Q: What does r2SCAN+rVV10 give for Nb$_{2}$SiS$_{10}$ [P2$_{1}$2$_{1}$2, no. 18]?
A: The a-axis hole mass m$_{h}$,a is 2.2 m_e, the hole mass parallel to the c-axis is 14 m_e and the hole effective mass along the b axis is 16 m_e.

Q: What does DFT-r2SCAN give for K$_{3}$Cu(CN)$_{4}$ (tripotassium tetracyanocuprate) [R3c, no. 161]?
A: The elastic constant C$_{11}$ is 26.0 GPa, the elastic constant C$_{12}$ is 10.8 GPa, the elastic constant C$_{13}$ is 15.4 GPa, the elastic constant C$_{33}$ is 36.4 GPa, the elastic constant C$_{44}$ is 6.3 GPa and the elastic constant C$_{14}$ is 1.4 GPa.

Task: estimate the r2SCAN+SOC result for Tl2CaBr8 [C2/m].
Answer: electronic band gap at the r2SCAN+SOC level 1.51 eV

Q: What does DFT-r2SCAN give for AgCu2SiF8 [P-1, triclinic]?
A: The elastic constant C$_{11}$ is 64.9 GPa, the elastic constant C$_{12}$ is 23.8 GPa, the elastic constant C$_{13}$ is 28.8 GPa, the elastic constant C$_{22}$ is 80.5 GPa, the elastic constant C$_{23}$ is 38.9 GPa and the elastic constant C$_{33}$ is 99.7 GPa.

Q: What does DFT-r2SCAN give for RuMgSb [Pnma, no. 62]?
A: The CIE L* is 74, the CIELAB a* (+ red, − green) is -3, the b* (CIELAB color) is -3 and the metric chroma C*$_{ab}$ is 4.

Q: What does DFT-r2SCAN give for Mg2MnVN4 [Pmn21]?
A: The largest local spin moment inside an integration sphere is 3.04 Bohr magnetons and the total energy of the lowest non-AM ordering minus that of the lowest AM ordering is -0.4 meV per magnetic atom.

Task: estimate the DFT-r2SCAN result for Cm(CN$_{2}$)F [Cmcm, no. 63].
Answer: nearest-neighbour C–N distance 1.22 angstrom and Cm–F nearest-neighbor distance 2.47 angstrom

Q: What does r2SCAN+rVV10 give for BaLiP [P$\bar{6}$m2, no. 187]?
A: The elastic constant C$_{11}$ is 85.6 GPa, the elastic constant C$_{12}$ is 24.5 GPa, the elastic constant C$_{13}$ is 14.8 GPa, the elastic constant C$_{33}$ is 94.1 GPa and the elastic constant C$_{44}$ is 20.1 GPa.

Q: What does DFT-HSE06 give for LaKRb$_{2}$Br$_{6}$ [P2$_{1}$/c, no. 14]?
A: The theoretical band-gap energy is 5.89 eV.

Q: What does r2SCAN shifted to the HSE06 gap+SOC give for Na$_{2}$KCsI$_{4}$ [P2/m, no. 10]?
A: The b-axis refractive index at 589 nm is 1.82, the real part of the refractive index at 589 nm with the electric field 4° off the a axis is 1.83 and the principal refractive index at 589 nm (axis nearly normal to the ab plane) is 1.84.

Q: What does r2SCAN+rVV10 give for C5H7BrO2 [P212121]?
A: The elastic constant C$_{44}$ is 8.9 GPa, the elastic constant C$_{55}$ is 3.7 GPa and the elastic constant C$_{66}$ is 8.3 GPa.

Task: estimate the DFT-r2SCAN result for Cr$_{2}$ZrCP [Cmcm, no. 63].
Answer: formation energy -0.60 eV/atom

Task: estimate the DFT-r2SCAN result for ScSi [Cmcm].
Answer: ε$_{2}$^inter(3 eV) 14 and ε$_{2}$^inter(5 eV) 11

Task: estimate the DFT-r2SCAN result for Be$_{8}$Ru$_{3}$Ti [P3m1, no. 156].
Answer: λ at the reflectance dip 730 nm and minimum reflectance of the dip 54 %

Q: What does DFT-r2SCAN give for Zr2CoNiSb2 [I-42d]?
A: The density of states at the Fermi level with spin-orbit coupling is 0.49 per eV per atom.

Q: What does r2SCAN+rVV10 give for TaK$_{2}$I$_{2}$Br$_{4}$ [P$\bar{1}$, no. 2]?
A: The separation of the two highest valence bands in the VBM spin channel is 1.71 eV.

Task: estimate the r2SCAN+rVV10 result for C7H19IN2 [P21].
Answer: m$_{e}$* 2.00 m_e

Q: What does DFT-r2SCAN give for SnGaAu$_{2}$Ba [P4/nmm, no. 129]?
A: The density of states at the Fermi level with spin-orbit coupling is 0.45 per eV per atom.

Task: estimate the DFT-r2SCAN result for CaSe$_{2}$O$_{5}$ (calcium diselenite) [C2/c, no. 15].
Answer: V/N 16.0 Å³ per atom
As measured, CaSe2O5 (Pbca) has a volume of 14.98 Å³/atom (diffraction).

Task: estimate the DFT-r2SCAN result for monazite-type neodymium(III) arsenate.
Answer: elastic constant C$_{11}$ 223 GPa, elastic constant C$_{12}$ 55.6 GPa, elastic constant C$_{13}$ 72.0 GPa, elastic constant C$_{22}$ 211 GPa, elastic constant C$_{23}$ 78.8 GPa and elastic constant C$_{33}$ 195 GPa

Q: What does r2SCAN+U+rVV10 shifted to the HSE06 gap give for VRb$_{3}$Cl$_{7}$ [P4/mbm, no. 127]?
A: The theoretical absorption edge offset above E$_{g}$ is 0.31 eV, the optical absorption edge at 10 μm⁻¹ (direct transitions only) is 2.78 eV, the direct absorption coefficient at 589 nm is 0.15 per μm and the theoretical maximum power conversion efficiency of a 0.5 μm thick solar cell from direct absorption is 14.9 %.

Q: What does DFT-r2SCAN give for NpU$_{3}$Na$_{3}$N$_{8}$ [R$\bar{3}$m, no. 166]?
A: The Np magnetic moment is -1.11 Bohr magnetons.

Q: What does r2SCAN+U give for Na2SrNpF8 [I-4m2]?
A: The magnitude of m$_{s}$(Np) with SOC is 2.53 Bohr magnetons and the total spin magnetization with SOC is 2.88 μB per formula unit.

Task: estimate the r2SCAN+U shifted to the HSE06 gap result for ZnTiVP$_{3}$O$_{12}$ [Cc, no. 9].
Answer: static index of refraction (electronic only) 1.81, ion-clamped dielectric constant 3.29, n(589 nm) 1.88, optical anisotropy Δn in the long-wavelength limit 0.067, birefringence value (Δn) at λ = 589 nm 0.105 and optical absorption edge at 1 μm⁻¹ (direct transitions only) 2.68 eV

Task: estimate the DFT-r2SCAN result for Au$_{5}$Li$_{4}$ [I4/mmm, no. 139].
Answer: Fermi-level density of states 0.18 per eV per atom

Q: What does DFT-r2SCAN give for Ta$_{2}$Zr [Fd$\bar{3}$m, no. 227]?
A: The reflectance (λ = 450 nm) is 62 %, the reflectance (λ = 550 nm) is 58 %, the reflectance (λ = 633 nm) is 54 % and the reflectance (λ = 650 nm) is 54 %.

Q: What does DFT-r2SCAN give for Ga$_{2}$MnSe$_{3}$S [P1, no. 1]?
A: The modulus of elasticity in shear is 22.0 GPa, the Young's modulus is 55.9 GPa, the Poisson's ratio is 0.27, the ρ$_{calc}$ is 4.51 g/cm3, the bulk modulus is 40.0 GPa and the universal anisotropy index A^U is 1.0.

Task: estimate the DFT-r2SCAN result for Pd$_{8}$NbTa$_{2}$ [C2/m, no. 12].
Answer: average QTAIM atomic volume of Ta 13.0 Å3, average QTAIM atomic volume of Nb 13.1 Å3 and average QTAIM atomic volume of Pd 16.5 Å3

Q: What does DFT-r2SCAN give for Cu5ZnGa2 [P4/mmm]?
A: The Cu-3d N(E$_{F}$) per eV per Cu atom is 0.083, the Zn-3d N(E$_{F}$) per eV per Zn atom is 0.009, the Ga-4s N(E$_{F}$) per eV per Ga atom is 0.069 and the Ga-4p N(E$_{F}$) per eV per Ga atom is 0.38.

Task: estimate the DFT-r2SCAN result for Ni$_{3}$MnMg$_{2}$ [P6$_{3}$/mmc, no. 194].
Answer: elastic constant C$_{11}$ 216 GPa, elastic constant C$_{12}$ 73.1 GPa, elastic constant C$_{13}$ 65.0 GPa, elastic constant C$_{33}$ 223 GPa and elastic constant C$_{44}$ 47.8 GPa

Task: estimate the DFT-r2SCAN result for AlV$_{5}$C$_{2}$ [Immm, no. 71].
Answer: formation energy -0.44 eV/atom

Task: estimate the r2SCAN+U result for LaY3Ti4O12 [Pm].
Answer: average Bader charge of La 2.09 e, average Bader charge of Y 2.22 e, average Bader charge of Ti 2.04 e and average Bader charge of O -1.41 e